Calculated properties

compound; symmetry; system; theory; remark; result; observed
CoPd; R-3m; (11-20) surface, 4.0 Å film; DFT-LDA; doubtful: it includes the strain energy of another functional's geometry; surface energy 2.51 J/m2; -
K4Sn3Si9P12; Pm; -; DFT (PBE); -; calculated band gap 0.90 eV; -
TlBiSeTe; R3m, No. 160; (11-20) slab, 8.7 Å slab; r2SCAN meta-GGA; doubtful: it includes the strain energy of another functional's geometry; surface energy 0.29 J/m2; -
Ta2Nb2CN3; P3m1, No. 156; -; r2SCAN meta-GGA; doubtful: it includes the strain energy of another functional's geometry; energy of formation -1.12 eV/atom; -
Pt6Si2Ge; P-6; -; PET-OMat-S (machine-learned potential); -; bulk modulus 193 GPa; -
LiZn; Pm-3m, No. 221; (110) slab, 4.3 Å slab; PBE+D3; doubtful: it includes the strain energy of another functional's geometry; surface energy 0.93 J/m2; -
monoclinic GaTe; C2/m; -; PBE0@PBE; -; calculated band gap 1.88 eV; band gap 1.66 eV (layered, 300 K)
HfZr2Ni3Al3; Amm2, No. 38; (010) slab, 11.8 Å slab; DFT (PBE); -; calculated band gap 0.00 eV; -
HfZrN; Cmmm; (100) surface, 11.2 Å film; DFT (PBEsol); -; density of states within about 0.2 eV of the Fermi level 0.701 states/eV per atom; -
wurtzite ZnTe; P63mc; (10-10) surface, 11.1 Å film; PBE+D3(BJ); -; electron affinity 3.06 eV; ZnTe (F-43m): electron affinity 3.5 eV (300 K)
FeCoNi; Imm2, No. 44; (010) slab, 8.8 Å slab; DFT (PBEsol); -; surface energy 2.82 J/m2; -
Co3NiSi8; Pm-3m, No. 221; neutral Co vacancy (V_Co), 24-atom supercell, referenced to the pure elements; DFT (PBEsol); -; defect formation energy 2.94 eV; -
WMoSeSTe2; P3m1, No. 156; neutral W on the Te site (W_Te) (site 1 of 4), 36-atom supercell, referenced to the pure elements; rev-vdW-DF2; -; defect formation energy 4.38 eV; -
YTaO4; P21, No. 4; (001) slab, 10.6 Å slab; DFT (PBEsol); -; electron affinity 1.03 eV; -
CuI; P3m1, No. 156; nanosheet, 2L; PBE+D3(BJ); -; mean electron mass 0.30 m_e; -
Cu3Ni; Pm-3m; (111) surface, 6.1 Å film; r2SCAN+rVV10; doubtful; density of states within about 0.2 eV of the Fermi level 0.453 states/eV per atom; -
Si5Ge3; P-43m, No. 215; neutral Si on the Ge site (Si_Ge), simulation box of 32 atoms; DFT (PBEsol); -; "mean outward shift of the defect site's first shell of neighbours -0.039 Å; largest shift of a host atom 0.039 Å"; -
WGeSi; I4mm, No. 107; (100) slab, 6.5 Å slab; DFT (PBEsol); -; "mean distance to the nearest neighbour 2.577 Å; distance between the film's outermost nuclei 5.119 Å; shortest distance between two atoms 2.526 Å"; -
SnSi2GeO8; P1; neutral O vacancy (site 2 of 8), 24-atom cell, from the pure elements; DFT-LDA; doubtful: it includes the strain energy of another functional's geometry; defect formation energy 3.89 eV; -
Cd2GaTaP4; Pmm2, No. 25; Ge on the Ga site (Ge_Ga), site fraction 1/4; HSE03; doubtful: the moment doesn't fit the electron count, so bands are partly filled on this k-mesh; "calculated widest gap near the Fermi level 0.236 eV; calculated gap between filled and empty levels 0.000 eV; net spin moment of the cell 0.750 μB; largest spin moment on one atom 0.139 μB"; -
Na3PS4; I-43m, No. 217; (001) slab, 17.3 Å slab; PBE+D3; -; calculated smallest direct gap 2.358 eV; bulk Na3PS4 (P-421c): band gap 4.05 eV (powder, UV-vis diffuse reflectance)
AgAl; P-6m2, No. 187; (11-20) slab, 7.4 Å slab; PBE+D3(BJ); doubtful; density of states within about 0.2 eV of the Fermi level 0.308 states/eV per atom; -
Al2Ni; P-3m1, No. 164; (11-20) slab, 5.6 Å slab; DFT (PBEsol); -; "mean distance to the nearest neighbour 2.361 Å; distance between the film's outermost nuclei 4.343 Å; shortest distance between two atoms 2.316 Å"; -
InGaAlP3; Imm2, No. 44; (010) slab, 9.9 Å slab; PBE+D3(BJ); -; electron affinity 4.40 eV; -